Simulation summary

Crystal, Symmetry, System, Theory, Remark, Theoretical band-gap energy [eV], observed
AlSi₂TaO₈, I4̄m2, -, PBEsol, -, 3.85, -
half-Heusler ScNiSb, F4̄3m, -, GW (G₀W₀@PBE), -, 0.66, band gap = 0.38 eV (Arrhenius fit of resistivity)
alpha-tungstia, P4/nmm, -4.5% biaxial strain in the (110) plane, HSE06@PBE, -, 2.24, unstrained WO3 (P21/c): band gap = 2.62 eV
Ag₂NiSn, Pm, +0.75% biaxial strain in the (001) plane, PBEsol, -, 0.00, -
SnGeSSe, Pmc2₁, -, TPSS, -, 0.49, -
ordered Sn₀.₅Ge₂.₅N₄, R3̄m, +1% uniaxial strain along [1-100], HSE06@PBE, -, 2.09, -
lithium calcium orthosilicate, P3₁21, -, PBE0@PBE, -, 7.45, -
InBAsP, R3m, -, PBE, -, 0.00, -
carborundum, P6₃/mmc, -, PW91, -, 0.00, SiC (phase not stated): band gap = 3.25 eV
h-BN, P63/mmc, -2% uniaxial strain along [1-100], GW (G₀W₀@PBE), -, 5.15, "unstrained BN (hexagonal, P63/mmc): band gap = 6.4 eV (approximate)"
aluminium trichloride, R3̄c, -, GW (G₀W₀@PBE), -, 5.40, -
FeSi-type ruthenium monosilicide, P2₁3, +2% biaxial strain in the (001) plane, HSE06, "doubtful: the step to a band edge, which was taken from another method's bands, may not hold here", 0.47, unstrained RuSi (P213): band gap = 0.26 eV (electrical transport)
MgAg₂, Cmcm, -, PW91, -, 0.00, -
palladous chloride, P4₂/mnm, -, PBEsol, -, 0.00, -
BaMgF4, Pmn21, -, PBE, -, 5.77, BaMgF4 (Cmc21): optical gap = 9.5 eV (absorption onset from transmission and excitation spectra)
TiSO5, Pnma, -, PBE0, -, 4.32, -
ZrGeO4, P-4m2, -, LAK, -, 1.89, -
Sn₃ZnO₄, Cm, -, LDA, -, 1.13, -
TaPF, P3m1, -1% uniaxial strain along [1-100], PBE+D3(BJ), -, 0.00, -
RuCuAl, F4̄3m, on the lattice of CoCuAl, MS2, -, 0.00, -
gray antimony (Sb), -, +0.75% biaxial strain in the (11-20) plane, r2SCAN+D4, -, 0.00, unstrained Sb (amorphous): band gap = 0.1 eV
LiInPI, R3m, -, HSE06@PBE, -, 1.27, -
In₃GaP₂As₂, P4̄m2, +3% shear strain between [100] and [001], HSE06, "doubtful: the step to a band edge, which was taken from another method's bands, may not hold here", 0.47, -
Mg₂SnBr₆, -, nanosheet, PW91, -, 2.98, -
titanium(IV) oxide, P6₄22, -, GFN1-xTB (tight binding), -, 3.13, TiO2 (phase not stated): band gap = 3.2 eV (bulk)
MgCd₂Te₃, P3m1, +1.2% uniaxial strain along [11-20], GLLB-SC, -, 1.92, -
ordered Hf₀.₅Zr₀.₅Se₂, P4/mmm, -, PBE, -, 0.00, -
ferroelectric orthorhombic hafnium(IV) oxide, -, +2.4% biaxial strain in the (010) plane, HSE06@PBE, -, 6.26, unstrained HfO2 (phase not stated): band gap = 5.5 eV
normal spinel Mg2TiO4, Fd-3m, at 10 GPa, HSE06, -, 6.48, -
ordered Al₀.₂₅In₀.₇₅P, P4̄3m, -, r2SCAN, -, 1.54, "Al0.25In0.75P (alloy, P63mc): band gap = 2.05 eV (nanostructure, 300 K, cathodoluminescence)"
manganese monoselenide, P6₃/mmc, "+1% uniaxial strain along [0001], other dimensions held", PBEsol, -, 0.00, "unstrained MnSe (NaCl type, Fm-3m): band gap = 2.5 eV"
HfNb₇C₂N₆, Pmm2, -, r2SCAN, -, 0.00, -